{"formula": "ordered BiOCl0.5Br0.5", "sg": "P4mm", "case": "Pb-on-Bi substitution (Pb_Bi) (site 2 of 2), 1 in 8", "xc": "r2SCAN+D3(BJ)", "cell length a [Å]": 3.902, "c-axis length [Å]": 7.818, "avg. dopant–NN distance (4 neighbors) [Å]": 2.387, "ΔV_atom/V_atom [%]": 0.526}
{"formula": "Co3Zn(11-20)", "sg": "P-6m2", "case": "6.3 Å film", "xc": "DFT (PBEsol)", "density of states within about 0.2 eV of the Fermi energy [states/eV per atom]": 0.947, "DOS spin polarization near EF [%]": -64.05, "maximum local spin moment [Bohr magnetons]": 1.907}
{"formula": "Al2CO", "sg": "I-42d", "case": "(110) surface, 7.8 Å film", "xc": "HSEsol", "calculated E_gap [eV]": 1.94}
{"formula": "Heusler NbCo2Al", "sg": "Fm-3m", "xc": "DFT (PBEsol)", "net spin moment [μB per atom]": 0.50, "experiment": "saturation moment per atom = 0.338 μB (at 4.2 or 5 K)"}
{"formula": "GdCdGa", "sg": "P31m", "case": "Al substituting for Ga (next to 6 Cd and 3 Gd), 1 in 9", "xc": "DFT (PBEsol)", "density of states within about 0.4 eV of the Fermi energy [states/eV per atom]": 0.744, "DOS spin polarization near EF [%]": -55.84, "net magnetic moment of the simulation cell (spin only) [Bohr magnetons]": 63.36, "maximum local spin moment [Bohr magnetons]": 7.011}
{"formula": "Au2ZnGa2(0001)", "sg": "P-3m1", "case": "15.8 Å film", "xc": "r2SCAN meta-GGA", "E_surf [J/m²]": 0.65}
{"formula": "Ga4Al3P4As3", "sg": "Imm2", "case": "neutral P vacancy (site 1 of 4), 28-atom cell, from the pure elements", "xc": "PET-MAD-S 1.6 (machine-learned potential)", "formation enthalpy [eV]": 4.23}
{"formula": "Ca3MoO6", "sg": "R-3", "case": "P substituting for O (site 1 of 2), 1 in 24", "xc": "DD-r2SCANH", "calculated largest Eg near the Fermi energy [eV]": 2.771, "calculated E_gap (HOMO-LUMO) [eV]": 2.771, "net magnetic moment of the simulation cell (spin only) [Bohr magnetons]": 1, "maximum local spin moment [Bohr magnetons]": 0.525}
{"formula": "Co2InSn2Pb", "sg": "Cmmm", "xc": "r2SCAN meta-GGA", "ρ [g/cc]": 10.02, "mean NN distance [Å]": 2.695, "cell length a [Å]": 9.022, "lattice parameter b [Å]": 9.029, "c-axis length [Å]": 5.511, "average nearest-neighbor distance around In (CN = 4) [Å]": 2.762}
{"formula": "Ir3Se2Te4(110)", "sg": "C2/m", "case": "7.7 Å film", "xc": "BLYP", "workfunction [eV]": 4.59}
{"formula": "La2Rh3Zn", "sg": "R-3m", "case": "neutral Zn-on-Rh antisite, 24-atom cell", "xc": "r2SCAN meta-GGA", "average outward breathing displacement of the defect's nearest neighbours [Å]": 0.014, "largest displacement magnitude among host-lattice atoms [Å]": 0.260}
{"formula": "TiCu7Al5", "sg": "C2", "case": "Zn-on-Al substitution (Zn_Al) (next to 6 Cu), 1 in 10", "xc": "DFT-LDA", "remark": "doubtful: it includes the strain energy of another functional's geometry", "substitutional energy [eV]": 0.49}
{"formula": "CeSn", "sg": "P63/mmc", "case": "(10-10) surface, 15.1 Å film", "xc": "HSE06 hybrid DFT", "remark": "doubtful: it includes the strain energy of another functional's geometry", "E_surf [J/m²]": 0.60}
{"formula": "ordered Hf0.5Ti0.5Te2", "sg": "Imma", "xc": "PBEsol+DMFT", "calculated E_gap [eV]": 0.00}
{"formula": "RhPCl2", "case": "sheet", "xc": "r2SCAN meta-GGA", "remark": "doubtful", "IP [eV]": 7.40}
{"formula": "ordered CoGa0.5Al0.5", "case": "(110) film, about 8 Å thick, with Mn for the outermost Al", "xc": "HSEsol", "net spin moment [μB per atom]": 0.99}
{"formula": "PtNi2Cu3", "sg": "Cm", "case": "neutral antisite Ni on the Pt sublattice (Ni_Pt), 36-atom cell", "xc": "DFT (PBEsol)", "remark": "doubtful: the cells may be in different spin or electronic states, so their differences needn't come from the stated change", "density of states within about 0.4 eV of the Fermi energy [states/eV per atom]": 1.173, "net magnetic moment of the simulation cell (spin only) [Bohr magnetons]": 2.569}
{"formula": "SrMg2Ag2Sn2(10-10)", "sg": "R-3m", "case": "6.8 Å film", "xc": "r2SCAN meta-GGA", "mean NN distance [Å]": 2.875, "height difference between the highest and lowest nuclei in the film [Å]": 5.535, "shortest interatomic distance [Å]": 2.634}
{"formula": "VMoMn4", "sg": "F-43m", "case": "neutral antisite vanadium on the Mo sublattice, 24-atom cell", "xc": "HSE06 hybrid DFT", "density of states within about 0.4 eV of the Fermi energy [states/eV per atom]": 0.770}
{"formula": "TaW4N5", "sg": "P-6m2", "case": "neutral Ta-on-W antisite (site 2 of 2), 40-atom cell, from the pure elements", "xc": "r2SCAN meta-GGA", "formation enthalpy [eV]": -2.40}
{"formula": "Pt2AsN3", "sg": "P2_1", "xc": "r2SCAN meta-GGA", "remark": "doubtful: it includes the strain energy of another functional's geometry", "ΔH_mix relative to PtN2 (Pa-3) and PtAs2 (Pa-3) [meV/atom]": 307.3}
{"formula": "Zr2VCo3", "sg": "P63/mmc", "case": "(10-10) surface, 8.7 Å film", "xc": "r2SCAN meta-GGA", "density of states within about 0.2 eV of the Fermi energy [states/eV per atom]": 1.156}
{"formula": "LaBiO4", "sg": "C2/c", "xc": "DFT (PBEsol)", "optical transition energy (median) [eV]": 6.169}
{"formula": "PdNi3", "sg": "P4/mmm", "xc": "DFT (PBEsol)", "net spin moment [μB per atom]": 0.53, "experiment": "Ni0.75Pd0.25 (alloy, Fm-3m): saturation moment per atom = 0.59 μB"}
{"formula": "Si2Sb2Te3S3", "sg": "P1", "xc": "PBEsol+D3(BJ)", "hole conductivity effective mass (directional harmonic mean) [m₀]": 0.570}
{"formula": "Hf2Zr3Ti5Zn10", "sg": "I4mm", "xc": "r2SCAN+rVV10", "V/N [Å³ per atom]": 16.5}
{"formula": "MgZr2As2", "sg": "P4/mbm", "xc": "HSE06 hybrid DFT", "density of states within about 0.2 eV of the Fermi energy [states/eV per atom]": 0.196}
{"formula": "Al6P4AsSb", "sg": "Pm", "xc": "HSE06 hybrid DFT", "calculated largest Eg near the Fermi energy [eV]": 1.246, "calculated E_gap (HOMO-LUMO) [eV]": 1.246}
{"formula": "Co3AuSn2", "case": "(10-10) film, about 11 Å thick (on the ordered crystal's own axes)", "xc": "r2SCAN meta-GGA", "net spin moment [μB per atom]": 0.71}
{"formula": "PuOF", "sg": "P4/nmm", "xc": "PBEsol+U+SOC", "calculated E_gap [eV]": 2.33}
{"formula": "Ga3As2Sb", "sg": "R3", "case": "neutral Ga vacancy (site 1 of 4), 24-atom cell", "xc": "r2SCAN meta-GGA", "average outward breathing displacement of the defect's nearest neighbours [Å]": -0.316, "largest displacement magnitude among host-lattice atoms [Å]": 0.468}
{"formula": "Ba5Au2O8", "sg": "I4/mmm", "case": "neutral native O interstitial (O_i), 30-atom cell, from the pure elements", "xc": "DFT (PBEsol)", "formation enthalpy [eV]": 0.72}